- CF4 phase II, at 1 GPa: rVV10 (remark: doubtful: two programs disagree under rVV10) V/N 12 Å^3/atom [expt.: CF4 (C2/c) at ambient pressure: volume = 13.32 Å³/atom (diffraction)]
- tungsten niobium sulfide (WNbS4) (P-6m2, hexagonal): DFT (LDA) V/N 18 Å^3/atom